GaB3N3As [Pmm2] | GFN1-xTB (tight binding) | atomic volume: 11.9 Å^3/atom
tetragonal strontium hafnium titanium oxide (Sr₂HfTiO₆) [P4/mmm, no. 123], -2.4% biaxial strain in the (001) plane | PBE | atomic volume: 12.8 Å^3/atom
tetragonal titanium iridium platinum boride (Ti₂Ir₃Pt₃B₂) [P4mm, no. 99], at 3 GPa | MACE-MPA-0 (machine-learned potential) | atomic volume: 14.5 Å^3/atom
rhombohedral tin cadmium selenide (SnCdSe₂) [R3̄m, no. 166] | PBE | atomic volume: 25.8 Å^3/atom
BiSbO4 [P-4m2], at 5 GPa | optB88-vdW | atomic volume: 13.1 Å^3/atom; vs observed: BiSbO4 (C2/c) at ambient pressure: volume = 12.86 Å³/atom (293 K, diffraction)
cubic strontium lead zirconium oxide (Sr₂PbZrO₆) [Fm3̄m, no. 225] | PBEsol | atomic volume: 14.5 Å^3/atom
h-scandium nitride [P6₃/mmc, no. 194], started as wurtzite | PET-OMat-S+D3(BJ) (machine-learned potential) | atomic volume: 13.3 Å^3/atom; vs observed: ScN (Fm-3m): volume = 10.94 Å³/atom (diffraction)
monoclinic WO3 [P21/c], +1% biaxial strain in the (001) plane | PBEsol | atomic volume: 13.9 Å^3/atom; vs observed: unstrained WO3 (P21/c): volume = 13.24 Å³/atom (diffraction)
orthorhombic gallium indium nitride (GaIn₂N₃) [Cmcm, no. 63] | GFN1-xTB (tight binding) | atomic volume: 15.2 Å^3/atom
tetragonal ordered Hf₀.₂₅Zr₀.₇₅O₂ [P4̄m2, no. 115], -0.8% biaxial strain in the (001) plane | PET-OMAD-S (machine-learned potential) | atomic volume: 10.9 Å^3/atom
monoclinic Nb₃SnS₆Se₂ [Pm, no. 6] | PBE+D3(BJ) | atomic volume: 20.4 Å^3/atom
corundum-type titanium(III) oxide [R3̄c, no. 167] | GFN1-xTB (tight binding) | atomic volume: 9.5 Å^3/atom; vs observed: volume = 10.53 Å³/atom (diffraction)
rhombohedral zinc silicon nitride (ZnSiN₂) [R3m, no. 160] | AM05 | atomic volume: 10.5 Å^3/atom
hexagonal ordered Ta₀.₅Nb₀.₅C [P6̄, no. 174] | PBE | atomic volume: 12.2 Å^3/atom
A15 Nb₃Au | PBEsol | atomic volume: 17.3 Å^3/atom; vs observed: volume = 17.73 Å³/atom (diffraction)
wurtzite indium phosphide | SCAN | atomic volume: 25.5 Å^3/atom; vs observed: InP (F-43m): volume = 25.03 Å³/atom (diffraction)